HSE06 run on SnCsSe3(100) surface [P-1], 17.7 Å thick finished: calculated band gap = 2.13 eV
GAM run on Sr2BaS3 [C2/c] finished: calculated band gap = 2.66 eV
HSE06+D3 run on ordered Sn0.5Ge0.5Se2 [P21/m], freestanding sheet, 2-layer finished: calculated band gap = 0.91 eV
LDA run on WHfN2 [P-6] finished: calculated band gap = 0.00 eV
HISS run on Cu2RhMg3 [P4/mmm] finished: calculated band gap = 0.00 eV
HSE06 run on Rb2CdSnTe4 [I-42m] finished: calculated band gap = 1.68 eV
HSE06 run on CoGdSi3(100) surface [I4mm], 4.0 Å thick finished: calculated band gap = 0.00 eV
HISS run on ordered NbMoS1.5Se2.5 [Cm], freestanding sheet, 1L finished: calculated band gap = 0.60 eV
PBEsol run on TiNiSi-type NiMnGe(010) surface, 3.6 Å thick finished: calculated band gap = 0.00 eV
WC run on In3P2As [Pmm2] (remark: doubtful: the gap is so narrow that the bands may be crossed or inverted) finished: calculated band gap = 0.10 eV
HISS run on Cu2AgNi [R3m] finished: calculated band gap = 0.00 eV
HSE06 run on PbLa(001) surface [I41/amd], 22.1 Å thick finished: calculated band gap = 0.00 eV
HSE06 run on SnTaSe2(11-20) surface [P-6m2], 8.5 Å thick finished: calculated band gap = 0.00 eV
TM run on SnAu2Ba2As [P-6m2] finished: calculated band gap = 0.00 eV
HSE06 run on Fr4OCl2, (100) film, about 14 Å thick (on the ordered crystal's own axes), with Cs for the outermost Fr finished: calculated band gap = 1.41 eV
MS-PBEl run on Cu2CeSi2(100) surface [I4/mmm], 4.0 Å thick finished: calculated band gap = 0.00 eV; vs measured: bulk Cu2CeSi2 (I4/mmm): band gap 0 eV (a metal, no gap)
evGW0@r2SCAN run on Zn3Cd5Te8 [P1] finished: calculated band gap = 1.88 eV
HSE06 run on CuAu4(101) surface [I4/mmm], 11.3 Å thick finished: calculated band gap = 0.00 eV
SCAN+rVV10 run on ordered Ag3PTe0.5S3.5 [Pm] finished: calculated band gap = 1.10 eV
vdW-DF-cx run on TaTiSi2, (11-20) film, about 7 Å thick ({110} on the underlying cubic axes), with Al for the outermost Si finished: calculated band gap = 0.00 eV
HSE06 run on Nb3WMo2 [Cmmm], (100) surface, 4.5 Å film finished: calculated band gap = 0.00 eV
r2SCAN+SOC run on SnAuPt4(001) surface [P21/m], 20.8 Å thick finished: calculated band gap = 0.00 eV
LDA run on CoAuS2(11-20) surface [P63/mmc], 8.3 Å thick finished: calculated band gap = 0.00 eV
HSE06 run on Rb2ReI6 [Fm-3m], (111) surface, 6.5 Å film (remark: not the ground state) finished: calculated band gap = 2.32 eV
HSE06 run on AgRh5Co6Al4 [Cm] finished: calculated band gap = 0.00 eV
HSE06 run on BiCsSTe(11-20) surface [R3m], 6.5 Å thick finished: calculated band gap = 1.89 eV
HSE06 run on Sc2Ag2CrW3O16 [P-4m2] finished: calculated band gap = 3.02 eV
HSE06 run on AgAuTa [P4/nmm] finished: calculated band gap = 0.00 eV
HSE12 run on Rh6Hf2C(111) surface [Fm-3m], 18.3 Å thick finished: calculated band gap = 0.00 eV
HSE06 run on GeI2 [P63mc], sheet, 4 layers finished: calculated band gap = 2.63 eV; vs measured: bulk GeI2 (P-3m1): band gap 2.59 eV (optical measurement)
r2SCAN run on Ag6LaSr2, (10-10) thin film, film thickness ca. 14 Å, Miller–Bravais indices {11-20} in the hexagonal parent, Cu substitution at the outermost Ag positions finished: calculated band gap = 0.00 eV
WC run on CoMoP2 [P63/mmc], (11-20) surface, 8.2 Å film finished: calculated band gap = 0.00 eV